Lattice constant a, by material and method

### Heusler Rh2MnGe (Fm-3m)
| source | value | notes |
|---|---|---|
| DFT-PBEsol | 5.994 Å | calculated |
| DFT-r2SCAN | 6.036 Å | calculated |
| DFT-HSE06 | 6.04 Å | calculated |
| B3LYP | 6.13 Å | calculated |
| r2SCAN+D4 | 6.017 Å | calculated |
| HSEsol | 5.988 Å | calculated |
| PBE0 | 6.039 Å | calculated |
| DFT-PBE | 6.075 Å | calculated |
| measured | 5.993 Å | L21, 298 K |

### CaV4O9 (P4/n)
| source | value | notes |
|---|---|---|
| PBE+U | 8.427 Å | calculated |
| measured | 8.333 Å | diffraction |

### cubic perovskite TlMnF3
| source | value | notes |
|---|---|---|
| DFT-r2SCAN | 4.229 Å | calculated |
| DFT-PBEsol | 4.207 Å | calculated |
| measured | 4.25 Å | perovskite |
| measured | 4.26 Å | - |

### BaAuP (P63/mmc)
| source | value | notes |
|---|---|---|
| DFT-PBEsol | 4.356 Å | calculated |
| DFT-r2SCAN | 4.427 Å | calculated |
| measured | 4.407 Å | diffraction |

### BaLi2SnSe4 (I-42m)
| source | value | notes |
|---|---|---|
| DFT-PBE | 7.163 Å | calculated |
| measured | 7.12 Å | tetragonal |

### tetragonal SrMoO4
| source | value | notes |
|---|---|---|
| PBE+U | 5.468 Å | calculated |
| RPBE | 5.545 Å | calculated |
| PBE0 | 5.418 Å | calculated |
| DFT-r2SCAN | 5.412 Å | calculated |
| DFT-PBEsol | 5.39 Å | calculated |
| SCAN | 5.391 Å | calculated |
| DFT-PBE | 5.464 Å | calculated |
| DFT (LDA) | 5.316 Å | calculated |
| measured | 5.394 Å | tetragonal |
| measured | 5.36 Å | scheelite |

### SnB2O3F2 (P31m)
| source | value | notes |
|---|---|---|
| DFT-HSE06 | 4.51 Å | calculated |
| r2SCAN+rVV10 | 4.497 Å | calculated |
| rVV10 | 4.547 Å | calculated |
| measured | 4.507 Å | single crystal, single-crystal X-ray diffraction |

### Ti2Cu3 (I4/mmm)
| source | value | notes |
|---|---|---|
| DFT-r2SCAN | 3.099 Å | calculated |
| DFT-PBEsol | 3.09 Å | calculated |
| measured | 3.14 Å | diffraction |

### pyrochlore Cd2Sb2O7
| source | value | notes |
|---|---|---|
| DFT-PBEsol | 10.33 Å | calculated |
| DFT-r2SCAN | 10.3 Å | calculated |
| DFT-PBE | 10.45 Å | calculated |
| measured | 10.18 Å | cubic, romeite type |
| measured | 10.257 Å | powder, X-ray diffraction |

### L21 Cu2MnIn
| source | value | notes |
|---|---|---|
| PBE0 | 6.262 Å | calculated |
| DFT-HSE06 | 6.277 Å | calculated |
| RPBE | 6.288 Å | calculated |
| DFT-PBEsol | 6.092 Å | calculated |
| BEEF-vdW | 6.28 Å | calculated |
| DFT-PBE | 6.206 Å | calculated |
| DFT-r2SCAN | 6.171 Å | calculated |
| DFT (LDA) | 6 Å | calculated |
| measured | 6.18 Å | L2_1 |

### RbLaO2 (R-3m)
| source | value | notes |
|---|---|---|
| DFT (LDA) | 3.683 Å | calculated |
| DFT-PBE | 3.756 Å | calculated |
| DFT-PBEsol | 3.711 Å | calculated |
| measured | 3.739 Å | diffraction |

### ZnS (R3m)
| source | value | notes |
|---|---|---|
| DFT-PBE | 3.848 Å | calculated |
| DFT-r2SCAN | 3.808 Å | calculated |
| DFT-PBEsol | 3.786 Å | calculated |
| DFT-HSE06 | 3.835 Å | calculated |
| measured | 3.82 Å | 12R |